Computed values

Within DFT-PBEsol, tetragonal Ca2Nb2Ni11Pd (space group I4/mmm, no. 139) is found to have a volume per atom of 13 A^3/atom. trigonal TiSn2NbS8 (space group P3m1, no. 156) was studied in r²SCAN+D3(BJ), where its volume per atom equals 21 A^3/atom. Within PET-OMat-S (machine-learned potential), TiCo2B4 (space group Immm) is found to have a volume per atom of 8 A^3/atom. AgCuHgGeSe4 (space group C2) was studied in PET-OMat-S (machine-learned potential), where its volume per atom equals 26 A^3/atom. Within DFT-r2SCAN, cubic RuPtPdCu (space group F-43m, no. 216) is found to have a volume per atom of 15 A^3/atom. trigonal TiTaSTe3 (space group P3m1, no. 156) was studied in DFT (LDA), where its volume per atom equals 23 A^3/atom. Within DFT-PBEsol, tetragonal TaAs (space group I41md, no. 109) (-2% uniaxial strain along [100]) is found to have a volume per atom of 17 A^3/atom. monoclinic Ba4ZnAg2Al (space group Cm, no. 8) was studied in DFT-r2SCAN, where its volume per atom equals 36 A^3/atom. Within r²SCAN+D3(BJ), triclinic C18H12N2S2 (space group P-1, no. 2) (at 2 GPa) is found to have a volume per atom of 9 A^3/atom. Within DFT-PBEsol, orthorhombic Ir3SiO8 (space group Immm, no. 71) is found to have a volume per atom of 10 A^3/atom. rhombohedral PbSrPBr (space group R3m, no. 160) was studied in N12, where its volume per atom equals 31 A^3/atom. Within DFT-PBEsol, orthorhombic AuCu4NiSn2 (space group Amm2, no. 38) is found to have a volume per atom of 14 A^3/atom. hexagonal YPd2In3 (space group P6/mmm, no. 191) was studied in DFT-r2SCAN, where its volume per atom equals 21 A^3/atom. Within DFT-r2SCAN, tetragonal MnRu4Ge3 (space group I4/mmm, no. 139) is found to have a volume per atom of 13 A^3/atom. Measurements on FePt (P4/mmm) find a volume of 13.70 Å³/atom (diffraction). orthorhombic FePt (space group Amm2, no. 38) was studied in DFT-r2SCAN, where its volume per atom equals 14 A^3/atom. Within DFT (LDA), cubic ZrRuCoGa (space group F-43m, no. 216) is found to have a volume per atom of 14 A^3/atom.